First-principles data

With HSE06 on r²SCAN geometries, we obtain for an O atom (bonded to 3 In; to 3 In and 1 Zn without the defect; 2.11 Å from the defect) at an O vacancy holding one H (charge -1; as H on metal; the missing O was bonded to 2 In, 1 Ga and 1 Zn; nearest metals Zn at 1.9 Å, Ga at 2.0 Å, In at 2.1 Å, In at 2.4 Å and Ga at 3.4 Å) in amorphous oxide with a metal composition of In:Ga:Zn = 3:1:2 (remark: such values missed their lab check; a learned potential made the glass; it may ionize in a larger cell; metals trap two of the electrons, and in HSE06 such forms are almost never as stable as charge +1) a C_Q (e²qQ/h) of ¹⁷O of 3.16 MHz.
With DD-PBE0 on HSE06 geometries, we obtain for the point defect Cu$_{\mathrm{Al}}$ in α-Al$_2$O$_3$ (R-3c) (charge 0, spin 1, about C3 symmetry, nucleus: Al with 6 O at 1.86 to 1.97 Å, 2.64 Å from the atom with the most spin) a ²⁷Al C$_Q$ of 2.45 MHz and a spin density integrated over the atom's Voronoi cell of -0.004 electrons.
Calculations on the ligand transfer F* + SiCl4 → Cl* + SiFCl3, which hands Cl to a top Ti atom (originally bonded to 4 O and 2 F) on anatase TiO$_2$(101) after fluorination to 10.3 F nm⁻² (periodic surface cell, 1.16 nm² in area) with HSE06-D3(BJ)//r²SCAN+rVV10 (remark: not checked against measurements) yield an energy of adsorption before the reaction step (negative if bound) of -0.48 eV, an E$_{rxn}$, isolated reactants to isolated products of -0.34 eV, a reaction energy before product desorption, relative to the separated reactants of -0.77 eV and a product desorption energy of 0.43 eV.
With RPBE//r²SCAN+rVV10, we obtain for the reaction Sn* + 4 F* + 3 SiCl4(g) → Sn vacancy + SnFCl3(g) + 3 SiFCl3(g) at a top Sn atom (originally bonded to 6 F) on SnF4(001) (1.65 nm² cell) (remark: r2SCAN+rVV10 missed its lab check on which materials etch) an overall reaction energy per atom removed of -0.98 eV.
With LDA, we obtain for Co at the Σ11 (113)[1-10] symmetric tilt grain boundary in fcc Cu (on Cu sites, solute coverage 1.18 atoms/nm²) (remark: the solute's site lies off the boundary plane) a local magnetic moment on the Co solute of 1.08 μB.
Calculations on the gas-phase dissociative ionization e⁻ + InH2Me → InH2⁺ + CH3 + 2 e⁻ with B2GP-PLYP-D3(BJ)//ωB97X-D3(BJ) (remark: not checked against measurements) yield a minimum energy thermochemically required for the reaction at 0 K of 9.33 eV.
Calculations on a C atom (in C2H5O3Zn; bonded to 2 H, C and Zn) of the adsorbed product of the step O-ZnEt* + O3 → O-Zn(CH2CH2-OOOH)* (earlier: ZnEt2 binds at O-H and loses Et as C2H6) on hydroxylated wz-ZnO(0001) (5.6 μ-OH nm⁻²) (areal coverage of 0.92 per square nanometer) with r²SCAN ΔSCF on r²SCAN+rVV10 geometries (remark: its lab check passed, but had no case like this; the slab has an unscreened polarization field; the slab's own field lowers the top's lines by roughly 0.2 eV against the substrate's; the product may have lower forms) yield a C 1s binding energy (referenced to the vacuum level of the adsorbate-free surface, calibrated to one measured line) of 287.37 eV.
With r²SCAN+rVV10, we obtain for the reaction Si-CH3 + NH3 → Si-NH2 + CH4 of one molecule with one Si-CH3 bond in Si$_{27}$C$_{18}$O$_{45}$H$_{54}$ model of porous organosilicate glass (SiCOH) with two methyls for every three silicon atoms (precursor complex at one representative site, r(Si–C) = 1.83 Å, first shell of attacked Si: 3 O + 1 C, of leaving C: 3 H + 1 Si, at 110°, 110° and 112° from the C–Si bond) (remark: the glass is a bond-switching model) a net atomic charge on the attacked Si (Bader) of 3.16 e, a Bader charge of the leaving carbon of -0.79 e, a QTAIM charge of the molecule's N atom of -1.20 e and a Bader charge q(H) of the transferred atom of 0.42 e.
Calculations on the reaction Si-Si + HF → Si-F + H-Si of one molecule with one Si-Si bond in amorphous SiOₓ with x = 1.75 (modelled as Si40O70) (at one 2.37 Å bond picked for a low transition state, with the attacked Si bonded to 3 O and 1 Si, and the leaving Si to 3 O and 1 Si at angles of 107°, 110° and 112° to the bond) with rev-vdW-DF2 on r²SCAN+rVV10 geometries (remark: not checked against measurements; the glass is a bond-switching model) yield an energy of the pre-reaction complex relative to the gas-phase molecule and the bare glass of -0.39 eV.
With PBEsol, we obtain for polar orthorhombic (Pca21) HfO2 with Cd on 3.12% of the cation sites and compensating vacancies on 1.56% of the O sites (stress-free, one quasi-random Hf31CdO63 cell, uniform polarization reversal with the polar and spacer layers swapping roles) (remark: the same calculation in r2SCAN+rVV10 missed its lab check; another path to the same state is lower; real films switch at far lower fields) a theoretical intrinsic coercivity from the steepest slope of the polarization-reversal path, forward of 17.6 MV/cm and an intrinsic coercive field for backward switching, from the steepest slope of the energy path of 15.6 MV/cm.
Calculations on an adlayer of CH3 on Al/Ir-terminated IrAl(110) (1.02 nm² cell) with r²SCAN+rVV10//rev-vdW-DF2 (remark: not checked against measurements; the surface itself rearranges; at best metastable in rev-vdW-DF2; a forced packing, past saturation) yield a ΔE$_{ads}$ per adsorbate (mean, 13.7 nm^-2, negative = exothermic) of -0.89 eV.
Calculations on cyclo[CCHCHCHCH] adsorbed on Si-terminated C54-TiSi2(111) precovered with 2.2 Ti(Cp) per nm² (slab area 1.82 × 10⁻¹⁴ cm² per cell) with r²SCAN+rVV10//rev-vdW-DF2 (remark: the same calculation in rev-vdW-DF2 missed its lab check on clean surfaces; the surface itself rearranges; the clean surface's cell may differ in width) yield a change in adsorbate binding energy from the clean surface (positive = weakened, negative = strengthened) of 0.72 eV.
Experimentally, SrAg2Ge2 (I4/mmm) has a = 4.45, c = 10.85 Å (single crystal, single-crystal X-ray diffraction). Calculations on SrAg$_2$Ge$_2$ (strontium silver germanide) (I4/mmm) with r2SCAN yield a length of lattice vector a of 4.457 Å and a cell parameter along the c axis of 10.817 Å.
Calculations on the O atom (of those within 4 Å) whose 1s level changes most at an O vacancy holding two H (charge 0) in amorphous In-Ga-Zn oxide (In:Ga:Zn = 2:1:1) with r²SCAN ΔSCF (remark: not checked against measurements; a learned potential made the glass; some sites include a lasting rearrangement of the glass) yield an O 1s ⟨ΔE$_b$⟩ over 6 sites (zero at the mean O binding energy of the film without defects) of 0.09 eV, a lowest O 1s core-level shift among 6 sites, relative to the mean O 1s binding energy of the defect-free film of -0.50 eV, a ΔBE(O 1s) relative to the O mean in the defect-free film (max of 6 sites) of 0.63 eV and a dispersion (1 s.d.) of oxygen 1s core-level shifts among 6 sites of 0.40 eV.
Calculations on the reaction AsH2C(CH3)3(g) → AsHC(CH3)3* + H* (dissociative adsorption) at the two atoms of one dimer (bare Ge and bare Ge) on H-terminated Ge(001)-(2×1) except at the reaction site (slab model with a 2.56 nm² lateral cell) with HSE06-D3(BJ)//r²SCAN+rVV10 (remark: r2SCAN+rVV10 missed its lab check on barriers) yield an activation energy from the adsorbed state of 0.69 eV, a transition-state energy relative to the separated reactants of -0.72 eV and a reverse barrier of 1.51 eV.
With RPBE, we obtain for the Si vacancy on Hf/Si-terminated C49 HfSi2(001) (ideal cut) (remark: the same calculation in r2SCAN missed its lab check on pure metals' adatoms; this ideal face wouldn't be stable in equilibrium) a migration barrier parallel to [100] of 0.93 eV, an activation energy for diffusion along [100] (formation + migration), stoichiometric crystal at 300 °C of 1.84 eV, a migration barrier along [100] relative to the lowest metastable state on the path of 0.58 eV, an E$_{m⊥}$, migration barrier perpendicular to the [100] direction of 2.00 eV and a diffusion activation energy normal to [100], including the defect formation energy, for the stoichiometric crystal at 300 °C of 2.91 eV.
With transition-state theory on ωB97M-V//r²SCAN+rVV10, we obtain for the reaction O-H* + Ru(tmm)(CO)3 → O-Ru(CO)3(tmm·H)* (Ru(tmm)(CO)3 = tricarbonyl(trimethylenemethane)ruthenium) at a full inhibitor layer of (dimethylamino)trimethylsilane (bound by SiMe3(NMe2) + H* → SiC3H9* + C2H7N; 2.0 per nm²), less one molecule per cell, on β-Si3N4(0001) with 6.0 OH and 6.0 NH per nm² (1.50 nm² cell, gas at 10 Pa) (remark: not checked against measurements; the slab has a lower form; with estimated vibrations) an activation energy of the reaction from the adsorbed state, from the local Arrhenius slope at 250 °C of 1.41 eV, a base-10 logarithm of the unimolecular rate constant from the adsorbed state in s⁻¹ at 250 °C of -1.0, a log10 k$_r$ (reverse reaction, k$_r$ in s⁻¹) at 250 °C of 0.5 and a log10 of the one-way (forward) rate per site in s⁻¹ at 250 °C, with no reverse reaction of -8.1.
Calculations on the point defect B$_{\mathrm{Si}}$ in zircon-type HfSiO$_4$ (charge +1, spin 1, about C2v symmetry, nucleus: Hf with 8 O at 2.07 to 2.46 Å, 2.46 Å from the atom with the most spin) with HSE06 (remark: a lower, rearranged state exists; the isotropic part lacks core polarization) yield a smallest-magnitude principal value of the ¹⁷⁷Hf hyperfine tensor of -8.34 MHz, a hafnium-177 hyperfine interaction tensor eigenvalue with the middle absolute value of -8.51 MHz and a ¹⁷⁷Hf HFC principal value A$_{ii}$ (greatest in magnitude) of -9.22 MHz.
Calculations on the gas-phase dissociative ionization e⁻ + SiCl2(NCMe) → SiCl2⁺ + MeCN + 2 e⁻ (NCMe: acetonitrile) with PBE0-D3(BJ)//ωB97X-D3(BJ) (remark: not checked against measurements) yield a minimum energy thermochemically required for the reaction at 0 K of 9.97 eV.
With HSE06-D3//r²SCAN+rVV10, we obtain for Si(nPr)Cl3 adsorbed on amorphous SiO2 with 4.1 Si-CH3 per nm² (coverage 0.69 per nm², intact) (remark: not checked against measurements; one small patch, and a learned potential made the glass) an electronic adsorption energy ΔE$_{ads}$, exothermic negative of -0.74 eV.
Calculations on a free-standing (110) film of 6 cation layers cut from tetragonal (P42/nmc) ZrO2 (indexed on a 3.6 × 3.6 × 5.2 Å cell, with 2 HCl taken up on each face per 26 Å² cell) with PBEsol on r²SCAN+rVV10 geometries (remark: not checked against measurements) yield a polymorph energy of the bulk from which the slab was cut, measured from the monoclinic (P21/c) bulk of 78.7 meV per cation.
Calculations on the gas-phase reaction SiCl3(CH2CH2CH3) + HOSiH2OSiH2OH → SiCl2(CH2CH2CH3)(OSiH2OSiH2OH) + HCl (path: proton relay through the neighboring OH; second reactant: a molecular model of a pair of neighbouring silanols; surface modeled: silica) with transition-state theory with Eckart tunneling on r²SCAN-D4//ωB97X-D3(BJ) (remark: not checked against measurements; the direct proton transfer may be lower; part of the path wasn't followed, so the barrier may be higher) yield a log₁₀ of the second-order rate constant (cm³ molecule⁻¹ s⁻¹) in the infinite-pressure limit at 100 °C of -25.2, a log₁₀ of the second-order rate constant (cm³ molecule⁻¹ s⁻¹) in the infinite-pressure limit at 200 °C of -23.5, a log₁₀ of the second-order rate constant (cm³ molecule⁻¹ s⁻¹) in the infinite-pressure limit at 300 °C of -22.5 and a log₁₀ of the second-order rate constant (cm³ molecule⁻¹ s⁻¹) in the infinite-pressure limit at 400 °C of -21.7.
Calculations on the reaction RuCp2* → Ru(cyclo[CCHCHCHCH])(Cp)* + H* on Ru(0001) precovered with 3.8 NH per nm² (1.59 nm² cell) with harmonic transition-state theory on rev-vdW-DF2 (remark: this method missed its lab check on clean surfaces' barriers; may be too fast, as any rise to the separated fragments isn't counted) yield a log10 k$_f$(200 °C) in s⁻¹ of 10.4, a log10 k$_f$(300 °C) in s⁻¹ of 10.8 and a log10 k$_f$(400 °C) in s⁻¹ of 11.1.
Calculations on tetragonal (P42/nmc) HfO2 with La on 6.25% of the cation sites and compensating vacancies on 1.56% of the O sites (clamped to the polar phase's (001) plane at -2% biaxial strain, in its own lowest orientation, one quasi-random Hf30La2O63 cell) with r²SCAN+rVV10 (remark: the tetragonal cell is distorted, and is tetragonal only on average) yield a Z*(La), mean of 4.22 e, a Z*(Hf), mean of 5.20 e and a Z*(O), mean of -2.61 e.